Calculated properties

1. Ga3Al3P4Bi2 (Pmm2): DFT (PBEsol) elastic Debye temperature 315.9 K
2. Sc6SiGeC2 (Fm-3m), -0.8% biaxial strain in the (001) plane: r2SCAN meta-GGA (remark: without LO-TO splitting) highest zone-center phonon frequency 604 cm⁻¹
3. sodium lithium gallium iodide Na2LiGaI4 (I4/mmm): DFT (PBEsol) mean electronic relative permittivity 5.168, long-wavelength refractive index (mean over directions) 2.273, birefringence (extraordinary less ordinary index) -0.212
4. InGaBAlAs4 (Pm): rev-vdW-DF2 (remark: doubtful: it includes the strain energy of another functional's geometry) formation energy -0.07 eV per atom
5. Cd2SnGeN4 (I-4): DFT (PBEsol) (remark: without LO-TO splitting) highest zone-center phonon frequency 710 cm⁻¹
6. NbAs (I41md), -1% biaxial strain in the (110) plane: r²SCAN+rVV10 volume 17.4 Å³ per atom [observed: unstrained NbAs (I41md): volume = 17.39 Å³/atom (diffraction)]
7. lithium lead fluoride Li2PbF6 (P-31m): vdW-DF2 formation energy -2.66 eV per atom
8. SbI3Br2Cl6 (P-1): MS0 computed smallest direct gap 1.558 eV
9. tin lead silicide SnPb5Si2 (Amm2): HISS volume 33.7 Å³ per atom
10. Zn4GaSn (Pmmm): r²SCAN+SOC volume 17.2 Å³ per atom
11. L12 Ni3In, +2.4% uniaxial strain along [001], other dimensions held: DFT (PBEsol) density of states within about 0.2 eV of the Fermi level 1.054 states/eV per atom, mean Fermi velocity 2.261 10⁵ m/s, spin polarisation near the Fermi level -48.15 %, largest spin moment on one atom 0.258 μB, energy relative to the unstrained cell 5.043 meV/atom, uniaxial stress, positive in tension 5.239 GPa
12. PbCuAgGeS3Se (P1): TASK hole mass (harmonic mean over directions) 1.188 m_e